Computed values

Compound, Space group, Case, measured, Method, Remark, Result
LiTlCl2, Cmcm, -, -, WC, -, calculated band gap 3.22 eV
SrHfIr2Al, I-4m2, -, -, PBEsol, without LO-TO splitting, highest-frequency Γ mode without LO–TO splitting 295 cm⁻¹
Y3Cu3SiGe2, P-62m, -, -, PET-OMat-S (machine-learned potential), -, cell volume per atom 18.5 Å³ per atom
Ba2ZrNbO6, Fm-3m, at 2 GPa, -, PBEsol, -, density of electronic states g(E) within roughly 0.2 eV on either side of the Fermi level 0.203 states/eV per atom
La6N4SeS, C2/m, -, -, PBEsol, -, bulk modulus 111 GPa
AlB2P3, P3m1, -, -, r²SCAN, -, "calculated direct gap Eg,dir 1.762 eV"
TaRh2, Cmcm, "biaxial ε∥ = -3.6%, (010) plane", -, MS-B86bl, -, density of electronic states g(E) within roughly 0.2 eV on either side of the Fermi level 0.669 states/eV per atom; strain energy per atom 52.69 meV per atom; mean biaxial stress (tension positive) -15.87 GPa
orthorhombic Ag3Sn, -, +1.5% uniaxial deformation along [010], unstrained Ag3Sn (Pmmn): volume = 18.49 Å³/atom (diffraction), TM, -, cell volume per atom 18.2 Å³ per atom
TaNbN2, Pmm2, -, -, PET-MAD-S 1.6 (machine-learned potential), -, bulk modulus 275 GPa
CsKIn2Cl6, R3, -, -, r²SCAN, -, E_f -1.69 eV per atom
Hf4AsGeN2, P-6m2, same cell size and shape as Hf4AuGeN2, -, HSE06, -, calculated band gap 0.00 eV
YZrIr2Al, I-4m2, -2.4% uniaxial deformation along [001], -, mBEEF, -, "density of electronic states g(E) within roughly 0.2 eV on either side of the Fermi level 0.770 states/eV per atom; σ (uniaxial, tension positive) -3.568 GPa"
AuRhS2, R-3m, -, -, CAM-B3LYP, -, calculated band gap 4.31 eV
pirquitasite (AZTS), I-4, -, -, HISS, -, ω_max(Γ) of the simulation cell 363.6 cm⁻¹
InNbO4, Pnc2, -, -, HSE06, -, calculated band gap 4.90 eV
IrPdCuAl, F-43m, -, -, WC, -, cell volume per atom 13.3 Å³ per atom
nickel monotelluride, R-3m, +1% uniaxial deformation along [1-100], -, PBEsol+DMFT, -, largest paramagnetic-state d-shell local moment at long times 0.069 μB; largest unscreened (instantaneous) d-shell local moment 1.008 μB; mass enhancement m*/m 1.324
MoFeCoPb, F-43m, same cell size and shape as CrFeCoPb, -, LDA, -, density of electronic states g(E) within roughly 0.2 eV on either side of the Fermi level 1.272 states/eV per atom; average vF 1.699 10⁵ m/s; spin polarization P close to the Fermi level 0.84 %; largest atomic spin magnetic moment 1.113 μB
In5Ga2P5As2, R3m, -, -, PET-MAD-S 1.6 (machine-learned potential), -, softest optical mode frequency at q = 0 (negative if unstable) 30.31 cm⁻¹
Rh3Al5, Cmm2, -, -, WC, -, calculated band gap 0.00 eV
EuGe2-type barium silicide, -, "biaxial ε∥ = +1.5%, (10-10) plane", unstrained BaSi2 (P-3m1): volume = 25.20 Å³/atom (diffraction), SevenNet-0 (machine-learned potential), -, cell volume per atom 25.8 Å³ per atom
NbW3, P4/mmm, -, -, HISS, -, θD^el 370.8 K
GeBi2S2Te2, R3m, -, -, optB88-vdW, -, softest optical mode frequency at q = 0 (negative if unstable) 31.21 cm⁻¹
magnesium carbodiimide, C2/m, -, -, r2SCAN50, -, calculated band gap 8.04 eV